{"formula": "Mg1 O4 Os1", "sg": "Cmmm", "case": "(010)-oriented surface, 6.5 Å thick film", "xc": "r²SCAN", "remark": "doubtful", "E_vac − EF [eV]": 6.13}
{"formula": "Ag2 In3 La3 Rh1", "sg": "P6̄2m", "xc": "GGA-PBEsol", "density of states within about 0.2 eV of the Fermi energy [states/eV per atom]": 0.933, "Hill-averaged shear modulus GH [GPa]": 24.73, "VRH Young's modulus [GPa]": 66.63, "C11 [GPa]": 96.67, "C12 [GPa]": 49.23, "C13 [GPa]": 66.91}
{"formula": "Ge4 Mo1 Ti1", "sg": "F222", "case": "(110)-oriented surface, 6.4 Å thick film", "xc": "r2SCAN+SOC", "remark": "doubtful: it includes the strain energy of another functional's geometry", "E_surf [J m⁻²]": 1.18}
{"formula": "Ba1 Ga2 Pd5", "sg": "Immm", "case": "(100)-oriented surface, 9.9 Å thick film", "xc": "WC", "density of states within about 0.2 eV of the Fermi energy [states/eV per atom]": 0.326}
{"formula": "Ta1 Te2", "sg": "R3m", "case": "sheet, 2 monolayers", "xc": "r2SCAN+D3(BJ)", "cleaving energy [J m⁻²]": 0.48}
{"formula": "Au6AgSn8", "sg": "R-3", "case": "(10-11) surface, 13.1 Å film", "xc": "r2SCAN+SOC", "computed electronic band gap [eV]": 0.00}
{"formula": "YAgPd6O8", "sg": "Pm-3", "case": "N substituting for O, 1 in 16", "xc": "PBE0", "remark": "doubtful", "net magnetic moment of the simulation cell (spin only) [μB]": 1}
{"formula": "Ca2Rh2Zn", "sg": "C2/c", "case": "(100) surface, 14.1 Å film", "xc": "HSE", "remark": "doubtful: it includes the strain energy of another functional's geometry", "E_surf [J m⁻²]": 1.01}
{"formula": "Cd3 Mg1 S1 Te3", "sg": "R3m", "case": "(112̄0)-oriented surface, 6.7 Å thick film", "xc": "HISS", "remark": "doubtful: it includes the strain energy of another functional's geometry", "E_surf [J m⁻²]": 0.31}
{"formula": "Ba5Ca", "sg": "Amm2", "case": "neutral Ca-on-Ba antisite (site 1 of 5), 36-atom cell, Ca-rich", "xc": "GGA-PBEsol", "formation energy [eV]": 0.10}
{"formula": "Mn1 Sc1 Si1", "sg": "P4/nmm", "case": "(100)-oriented surface, 9.4 Å thick film", "xc": "GGA-PBEsol", "computed electronic band gap [eV]": 0.00}
{"formula": "BaSr5O6", "sg": "C2/m", "case": "(010) surface, 16.5 Å film", "xc": "HSE", "computed minimum direct band gap [eV]": 2.751}
{"formula": "Nb2 W1", "sg": "I4/mmm", "case": "(001)-oriented surface, 19.4 Å thick film", "xc": "HSE03", "remark": "doubtful: it includes the strain energy of another functional's geometry", "E_surf [J m⁻²]": 2.60}
{"formula": "Zr5Sn4", "sg": "P63/mcm", "xc": "AM05", "density of states within about 0.4 eV of the Fermi energy [states/eV per atom]": 0.612}
{"formula": "SrScPd2Al", "sg": "I-4m2", "case": "(100) surface, 4.3 Å film", "xc": "r²SCAN", "⟨dNN⟩ [Å]": 2.605, "vertical distance between the film's topmost and bottommost nuclei [Å]": 2.985, "shortest interatomic distance [Å]": 2.447}
{"formula": "Co1 Fe5 Mn2", "sg": "I4mm", "xc": "HSE", "magnetic moment per atom [μB/atom]": 2.80}
{"formula": "Hf1 Li2 Na2 O4", "sg": "C2/m", "xc": "HSE", "computed electronic band gap [eV]": 4.92}
{"formula": "Ba1 Cu2 Se2", "sg": "P3̄m1", "case": "(112̄0)-oriented surface, 10.4 Å thick film", "xc": "HSE", "E_vac − E_CBM [eV]": 2.16}
{"formula": "O2 Si1", "sg": "R32", "lab value": "O2 Si1 (P3221): volume = 12.56 Å³/atom (diffraction)", "xc": "PET-MAD-S 1.6 (machine-learned potential)", "V/N [Å³ per atom]": 16.0}
{"formula": "Al2 Co1 Pd4 Pt2", "sg": "Cm", "xc": "SOGGA", "magnetic moment per atom [μB/atom]": 0.26}
{"formula": "Ca2RhNi3Sb4", "sg": "P-4m2", "case": "neutral Sb-on-Ca antisite, 30-atom cell", "xc": "GGA-PBEsol", "density of states within about 0.4 eV of the Fermi energy [states/eV per atom]": 0.564}
{"formula": "Fe6 Ga1 Ir1", "sg": "R3̄m", "case": "neutral iron vacancy (VFe) (next to 4 Fe, 3 Ga and 1 Ir), 32-atom host supercell, chemical potentials taken from the elemental phases", "xc": "r²SCAN", "formation energy [eV]": 1.42}
{"formula": "ordered Mg₀.₂₅Cd₀.₇₅Te", "sg": "Pm3̄m", "xc": "DFT-LDA", "density of states within about 0.4 eV of the Fermi energy [states/eV per atom]": 0.417, "mixing enthalpy with respect to Fm3̄m CdTe and Fm3̄m MgTe [meV per atom]": 6.482}
{"formula": "Mg1 Ni2 Sc3", "sg": "P4/mmm", "case": "(110)-oriented surface, 4.4 Å thick film", "xc": "HSE", "remark": "doubtful: it includes the strain energy of another functional's geometry", "E_surf [J m⁻²]": 1.15}